First-principles data

Crystal; Space group; Case; Functional; Remark; Result; experimental value
Ba1 K1 P1; F-43m; biaxially strained by +1.2% in the (110) plane; HSE06; doubtful; directionally averaged hole effective mass (harmonic mean) 1.282 m₀; -
Fe2Pt3Pd2; C2/m; spins 120° spiral; AM05; -; "maximum site-projected spin moment 2.798 μB; energy relative to the FM-initialized state 168.9 meV per Fe atom"; -
Mn1 O6 Ra1 Te1; P312; at p = 6 GPa; SCAN; -; "directionally averaged hole effective mass (harmonic mean) 2.364 m₀; maximum site-projected spin moment 2.695 μB"; -
Sn2BiScSe2S3; Cm; +3.6% biaxial strain in the (001) plane; PET-OMat-S (machine-learned potential); -; cell volume per atom 29.0 Å^3/atom; -
Br6 Rb1 V1; F-43m; uniaxial [001] strain of +1.5%; PET-OMat-S+D3(BJ) (machine-learned potential); -; cell volume per atom 33.5 Å^3/atom; -
ordered HfSn0.5Ge0.5O4; Imm2; -; r2SCAN; -; "ρ 8.068 g/cm³; average distance from each atom to its closest neighbor 1.970 Å"; -
1T''-NbTe2; -; biaxially strained by +4.5% in the (010) plane, cell otherwise fixed; r2SCAN; -; "density of states within about 0.2 eV of the Fermi energy 0.461 states/eV per atom; strain-induced change in total energy 22.68 meV/atom; mean in-plane stress (negative in compression) 2.659 GPa"; -
In1 Nb6 Ti1; Amm2; -; SevenNet-0 (machine-learned potential); -; cell volume per atom 18.7 Å^3/atom; -
Fe1 Ge1 Re1 Rh1; F-43m; -; r2SCAN; "doubtful; without LO-TO splitting"; highest optical phonon frequency at Γ 198 1/cm; -
C2 O6 P2 S2; C2/c; at p = 6 GPa; r²SCAN+D3(BJ); -; directionally averaged hole effective mass (harmonic mean) 0.944 m₀; -
1T-TiSe2; -; uniaxial [11-20] strain of +0.75%; rev-vdW-DF2; -; cell volume per atom 21.5 Å^3/atom; unstrained TiSe2 (P-3m1): volume 21.80 Å³/atom (diffraction)
Co2 Mo1 Si3 Ti3; Amm2; biaxially strained by +2% in the (001) plane; r2SCAN; -; "longest Co–X distance (X = first-shell neighbor) 2.394 Å; relative change in the (001) interplanar spacing -1.377 %"; -
HfZr2NbTe8; C2/m; -; r²SCAN+rVV10; -; cell volume per atom 29.8 Å^3/atom; -
HfGaB4; Immm; -; HSE06; -; theoretical E_g 0.00 eV; -
Fe2 N3 Na1 Sr2; Cc; -; PBEsol+DMFT; -; "largest paramagnetic-state d-shell local moment at long times 2.497 μB; max. d-shell μ_inst 2.788 μB"; -
Cr1 Rh4; I4/m; biaxially strained by -2% in the (001) plane; r2SCAN; -; relative change in the (001) interplanar spacing 1.898 %; -
C14H12Cl6Si2; P-1; biaxially strained by +1% in the (001) plane; rVV10; -; electron effective mass 2.06 m₀; -
Na2 Pt1 S2; Immm; -; SCAN; -; theoretical E_g 1.04 eV; -
LaY2RhPd2In3; Amm2; -; PBEsol; -; "spectral reflectance at 589 nm 49.29 %; 589 nm refractive index 2.893; k (589 nm) 2.768; 193 nm refractive index 1.133; k (193 nm) 1.774"; -
Co1 Pd1 Ti2; P4/mmm; -; r2SCAN; -; "density of states within about 0.2 eV of the Fermi energy 1.104 states/eV per atom; ⟨v_F⟩ 2.311 10⁵ m/s"; -
Al1 Au8 Zn2; C2/m; biaxially strained by -1% in the (100) plane; HSE06; -; density of states within about 0.4 eV of the Fermi energy 0.237 states/eV per atom; -
Al8 Fe4 La1; I4/mmm; at p = 5 GPa; r2SCAN; -; magnetic moment per atom 0.54 μB per atom; -
NbSn4S8Se2; P3m1; +4.5% shear strain between [11-20] and [0001]; HSE06; -; density of states within about 0.4 eV of the Fermi energy 0.113 states/eV per atom; -
BiCrI6; C2; -; rVV10; -; maximum site-projected spin moment 3.027 μB; -
K4Pt2Te3Se; Cm; +1.6% biaxial strain in the (100) plane; r2SCAN; doubtful; electron effective mass 0.42 m₀; -
ordered Mg0.5Zn0.5S; P3m1; -; AM05; -; formation energy from the elements -1.02 eV per atom; -
Mo1 Re2 S6; -; 2D form; LDA; -; density of states within about 0.2 eV of the Fermi energy 0.837 states/eV per atom; -
Cd4 S3 Se4 Sn3; R3m; in the unit cell of Sn3Ge4S3Se4; PBEsol; -; density of states within about 0.4 eV of the Fermi energy 0.108 states/eV per atom; -
Cd3 Ga3 Pd1 Sn2; P-62m; -; r2SCAN; doubtful; density of states within about 0.2 eV of the Fermi energy 0.429 states/eV per atom; -
Ba1 Cr1 O6 P1; P312; -; PBEsol; -; "stiffness matrix element C44 39.91 GPa; maximum site-projected spin moment 1.052 μB; Poisson's ratio (Voigt–Reuss–Hill average) 0.323; polycrystalline longitudinal sound velocity 6.370 km/s; isotropic aggregate V_S 3.256 km/s; elastic Debye temperature θ_D 466.8 K"; -
O4 Sr1; C2/c; -; r2SCAN; -; cell volume per atom 12.4 Å^3/atom; -
Au1 Ga1 Mg2 Se4; I-42m; -; PBEsol; -; theoretical E_g 0.80 eV; -